Within GGA-PBEsol, a neutral O vacancy (site 4 of 6) in Li4Cd2SiGeO8 (space group Pm) (32-atom cell) is found to have a theoretical maximum gap around the Fermi energy of 2.478 eV and a theoretical energy gap between occupied and unoccupied states of 2.478 eV.

Within r²SCAN, the Hf2N3Ti(100) surface (space group C2/m) (thickness t = 6.6 Å) (remark: doubtful) is found to have a density of states within about 0.2 eV of the Fermi energy of 0.360 states/eV per atom.

Within GGA-PBEsol, a neutral N vacancy in Ti2NO (space group R-3m) (28-atom cell, from the pure elements) is found to have a formation enthalpy of 3.93 eV.

An atomically thin sheet of AgBP2S6 (space group C2) (1 layer thick) was studied in PW91, where its E_vac − E_VBM equals 5.58 eV.

Cs2SnCl6 (space group I4/mmm) was studied in GGA-PBEsol, where its average electron effective mass equals 0.54 m₀.

Within GGA-PBEsol, a tantalum dopant on a hafnium site (Ta_{Hf}) in cubic Laves phase HfZn2 (doped with 25% tantalum) (remark: doubtful) is found to have a density of states within about 0.4 eV of the Fermi energy of 0.818 states/eV per atom.

In experiments on undoped HfO2 (monoclinic, P21/c), the band gap is 5.7 eV. A neutral O interstitial in anatase HfO2 (space group I41/amd) (30-atom cell) was studied in mBJ, where its theoretical maximum gap around the Fermi energy equals 6.311 eV and its theoretical energy gap between occupied and unoccupied states equals 6.311 eV.

Within r²SCAN, a neutral Ag interstitial in Ag3In (space group Cmmm) (under +0.5% of biaxial strain in the (110) plane, 32-atom cell) is found to have a density of states within about 0.4 eV of the Fermi energy of 0.269 states/eV per atom.

Experiment gives K2NiF4 (I4/mmm) a = 4.01, c = 13.087 Å (298 K, powder X-ray diffraction). potassium tetrafluoronickelate(II) (K2NiF4) (space group I4/mmm) was studied in GGA-PBEsol, where its unit-cell edge length a equals 3.983 Å and its lattice constant c equals 12.96 Å.

An atomically thin sheet of Cr2Se2Te (space group R3m) (1 layer thick) was studied in LDA, where its highest spin magnetic moment among all atomic sites equals 3.007 μ_B.

Within GFN1-xTB (tight binding), a neutral sulfur antisite on the selenium site (S_{Se}) in NbS2Se2W (space group P-6m2) (supercell size: 24 atoms) is found to have a density of states within about 0.4 eV of the Fermi energy of 0.570 states/eV per atom.

Within MACE-MPA-0 (machine-learned potential), SrPdPt4 (space group P-6m2) is found to have an isotropic aggregate VS of 2.040 km/s and a Debye temperature (elastic) of 254.7 K.

Sn3GeO8 (space group Immm) was studied in GGA-PBEsol, where its mean atomic volume equals 11.5 Å3/atom.

Within GGA-PBEsol, a neutral titanium-site vacancy (V_{Ti}) in N2TiZr (space group R-3m) (relative to the pure elements, supercell of 28 atoms) (remark: doubtful) is found to have a formation enthalpy of 3.50 eV.

Within HSE06@PBE, a sheet of W2SSe3 (space group C2/m) (1 layer) (remark: doubtful) is found to have an E_vac − E_VBM of 5.26 eV.

the AlCu(10-10) surface (space group R-3m) (thickness t = 7.1 Å) was studied in GGA-PBEsol, where its density of states within about 0.2 eV of the Fermi energy equals 0.284 states/eV per atom.